Calculated properties

When Hg3Cd2S5 [R3m] is calculated with r2SCAN, the volume is 26 Å^3/atom. When AgRb3H4 [Imm2, orthorhombic] is calculated with r2SCAN, the volume is 22 Å^3/atom. We ran HSE06 on Mn2KH7 [Cmmm, orthorhombic] and found that its volume is 10 Å^3/atom. We ran r2SCAN on ZnSiO3 [Cmcm, orthorhombic] and found that its volume is 8 Å^3/atom. Experimentally, ZnSiO3 (C2/c) has a volume of 11.05 Å³/atom (diffraction). We ran BEEF-vdW on B20 SnRh (pressure: 4.5 GPa) and found that its volume is 17 Å^3/atom. Experiment gives SnRh (P213) at ambient pressure a volume of 16.92 Å³/atom (diffraction). When Ga2AlSbSe3 [Cm] is calculated with PET-MAD-S 1.6 (machine-learned potential), the volume is 27 Å^3/atom. We ran rev-vdW-DF2 on Bi2Sr3Te6 [R-3m, rhombohedral] and found that its volume is 36 Å^3/atom. When LiZn2GaS4 [I-42m] (-0.8% biaxial strain in the (100) plane) is calculated with r2SCAN, the volume is 20 Å^3/atom.